* Tl3BiSe3 [R3m]: DFT (r2SCAN) calculated energy band gap 1.25 eV
* BiMnMoTe4 [R3m]: r2SCAN+rVV10 calculated energy band gap 0.31 eV
* Rb2Ca(TeO3)2 [R-3m]: DD-r2SCANH with spin-orbit coupling calculated energy band gap 6.53 eV
* Hg3GeF6 [R-3]: hybrid DFT (HSE06) calculated energy band gap 2.91 eV
* BiSI [P3m1]: hybrid DFT (HSE06) calculated energy band gap 2.48 eV [measured: BiSI (Pnma): band gap 1.63 eV (band-edge photoluminescence peak at room temperature)]
* rock-salt SnSb [Fm-3m]: DFT-PBE calculated energy band gap 0.00 eV [measured: SnSb (phase not stated): band gap 0 eV (a metal, no gap)]
* PbLaO2Cl [I4mm]: hybrid DFT (HSE06) calculated energy band gap 3.98 eV
* CsHS2O7 [P-1]: hybrid DFT (HSE06) calculated energy band gap 7.49 eV
* Ruddlesden–Popper La2Ag2Ti3O10: DFT (r2SCAN) calculated energy band gap 2.17 eV
* Co4AlB4 [Immm]: DFT (r2SCAN) calculated energy band gap 0.00 eV
* Ba2InO3F [P4/nmm]: G0W0 with spin-orbit coupling calculated energy band gap 4.32 eV [measured: band gap 4.28 eV (powder, diffuse reflectance)]
* Sc3In3SnSe7 [R3]: hybrid DFT (HSE06) calculated energy band gap 1.41 eV